DFT results

According to GW (G0W0 from PBE), cubic antiperovskite Na3OI (-2.4% biaxial strain in the (001) plane) has a computed band gap Eg of 3.4 eV.

According to PW91, B4 Co1 Fe1 Mo4 (space group P4/m, no. 83) (-2% biaxial strain in the (110) plane) has an electronic density of states near the Fermi level (within about 0.2 eV) of 0.546 states/eV per atom, a spin polarisation near the Fermi level of -20.02 % and a maximum site-projected spin moment of 1.770 μ_B.

At the HSE06 hybrid DFT level, Cl3 F3 Sc2 (space group P-6m2, no. 187) shows a computed direct band gap of 3.773 eV.

At the PBE+D3(BJ) level, AgAlS2 (space group P3m1) (+2% uniaxial strain along [1-100], other dimensions held) shows a strain-induced change in total energy of 2.856 meV per atom and a uniaxial stress (+ tensile, − compressive) of 2.473 GPa.

At the r2SCAN meta-GGA level, Hf1 O4 W1 (space group Cmmm, no. 65) (-2% uniaxial strain along [001]) shows a unit-cell edge length a of 6.803 Å, a lattice parameter b of 6.994 Å, a lattice constant c of 2.990 Å, a density of 9.951 g/cc, a nearest-neighbor distance averaged over all atoms of 2.029 Å and a shortest W–neighbor distance in the first coordination shell of 2.003 Å.

According to SCAN, tetragonal cesium superoxide (+2% biaxial strain in the (001) plane) has an electronic density of states near the Fermi level (within about 0.2 eV) of 2.316 states/eV per atom, a mean carrier speed at the Fermi energy of 0.913 10⁵ m/s, a strain-induced change in total energy of 2.627 meV per atom and an average in-plane stress (tensile positive) of 1.105 GPa.

According to SevenNet-l3i5 (machine-learned potential), Ge3 Ni4 Si3 (space group P-6m2, no. 187) has a lowest optical phonon frequency at Γ (imaginary shown as negative) of 68.63 cm-1.

According to PET-MAD-S 1.6 (machine-learned potential), a two-dimensional crystal of Mo1 Se4 W1 (+1.5% uniaxial strain in its plane, at right angles to a shortest lattice vector) has a lowest optical phonon frequency at Γ (imaginary shown as negative) of 100.6 cm-1.

According to LAK, Pt1 Rh1 (space group R-3m, no. 166) has an electronic density of states near the Fermi level (within about 0.2 eV) of 1.736 states/eV per atom and a mean carrier speed at the Fermi energy of 4.088 10⁵ m/s.

At the PBE+D3(BJ) level, Al5 As2 Sb3 (space group I-4m2, no. 119) (+1% biaxial strain in the (001) plane) shows a computed band gap Eg of 0.9 eV.

According to GGA-PBEsol, a two-dimensional crystal of arsenic triselenide (on the lattice of As2S3) has a nearest-neighbor distance averaged over all atoms of 2.396 Å, a geometric thickness (center to center of the outermost atoms) of 2.943 Å and an average distance from the Se site to its 2 nearest neighbors of 2.427 Å.

According to rigid-ion Morse (force field), ZrSnSi2O8 (space group Immm) has a lowest optical phonon frequency at Γ (imaginary shown as negative) of -252.1 cm-1.

At the PET-OMat-S+D3(BJ) (machine-learned potential) level, Sr3Hf2SnO9 (space group P4/mmm) (at 7.5 GPa) shows a mean atomic volume of 13 Å3/atom.

According to SevenNet-0 (machine-learned potential), Zn3SSeTe (space group P3m1) has a Hill-averaged shear modulus GH of 18.70 GPa, an E_VRH of 50.44 GPa, a C11 of 83.72 GPa, a C12 of 43.17 GPa, a C13 of 37.26 GPa and a C33 of 97.53 GPa.

According to r2SCAN meta-GGA, Nb3AsP2 (space group C2) has a longest center-to-vertex distance in the As coordination polyhedron of 2.615 Å.

According to GGA-PBEsol, zinc-blende BP (space group F-43m) (-2.4% biaxial strain in the (110) plane) has a mean atomic volume of 11 Å3/atom. In experiments on unstrained BP (F-43m), the volume is 11.77 Å³/atom (diffraction).

At the GGA-PBE level, ScLuAl2O6 (space group P4/mmm) shows a density of 6.258 g/cc, a nearest-neighbor distance averaged over all atoms of 1.982 Å, a unit-cell edge length a of 5.177 Å, a lattice constant c of 3.662 Å and an average distance from the Sc site to its 12 nearest neighbors of 2.587 Å.

According to r2SCAN meta-GGA, Hf3 N7 Zr4 (space group C2/m, no. 12) has a mean atomic volume of 12 Å3/atom.

According to PET-MAD-S 1.6 (machine-learned potential), H1 Si3 Y5 (space group P63/mcm, no. 193) has an E_f of -0.8 eV/atom.

At the PET-MAD-S 1.6 (machine-learned potential) level, Al1 As3 B1 Ga1 (space group P3m1, no. 156) shows an E_f of -0.2 eV/atom.

At the GGA-PBE level, CdPbAs2 (space group P-4m2) (at 4 GPa) shows a lowest optical phonon frequency at Γ (imaginary shown as negative) of 18.80 cm-1.

At the SevenNet-l3i5+D3(BJ) (machine-learned potential) level, scandium aluminate (space group R32, no. 155) (R3 order with 43% unlike pairs) shows a mean atomic volume of 10 Å3/atom. In experiments on ScAlO3 (Pnma), the volume is 9.30 Å³/atom (293 K, diffraction).

According to GFN1-xTB (tight binding), a two-dimensional crystal of Mo1 S5 Se1 W2 (+1% uniaxial strain along a shortest lattice vector, other dimensions held) has a computed band gap Eg of 1.6 eV.

According to r2SCAN meta-GGA, Mg2 S3 Se1 Zn2 (space group P3m1, no. 156) has a unit-cell edge length a of 3.958 Å, a lattice constant c of 12.92 Å, a density of 3.359 g/cc and a nearest-neighbor distance averaged over all atoms of 2.398 Å.